DFT results

formula & space group & theory & energy of formation [eV/atom] & measured \\
\hline
PdSnY & Pnma, orthorhombic & DFT (r2SCAN) & -0.99 & - \\
MnO4Ta & P-1, triclinic & hybrid DFT (HSE06) & -2.51 & - \\
Co4GeMn3 & Im-3m, cubic & DFT (r2SCAN) & -0.18 & - \\
Cs2Pt(IO3)6 & R-3 & DFT (r2SCAN) & -0.59 & - \\
BiCuP2S6 & P-1, triclinic & r2SCAN+rVV10 & -0.36 & - \\
SrSiTeO6 & P312 & HSE06+D3 & -2.27 & - \\
Sc3Tc & P63/mmc & r2SCAN+rVV10 & -0.03 & - \\
As2Cu2MnO8 & P-1, triclinic & r2SCAN+U & -1.36 & - \\
CsCu3Te3 & Cmcm & DFT (r2SCAN) & -0.39 & - \\
LiRh2Si2 & P4/mbm, tetragonal & DFT (r2SCAN) & -0.79 & - \\
CoPt3Sc4 & Pmmm, orthorhombic & DFT (r2SCAN) & -1.08 & - \\
Hf2Rh & I4/mmm, tetragonal & DFT (r2SCAN) & -0.66 & Hf2Rh (Fd-3m): formation enthalpy = -201 kJ/mol (give or take 0.016) \\
LiSnF5 & C2/c & DFT (r2SCAN) & -2.85 & - \\
double perovskite MoO6Sr2Zn & I4/m, tetragonal & DFT (r2SCAN) & -2.59 & - \\
dinickel silicide (Ni2Si) & Pnma, orthorhombic & DFT (LDA) & -0.65 & formation enthalpy = -132 kJ/mol (anti-PbCl2 type, low-temperature form, 298 K) \\
BiHo5Te5 & C2/m, monoclinic & r2SCAN+rVV10 & -1.54 & - \\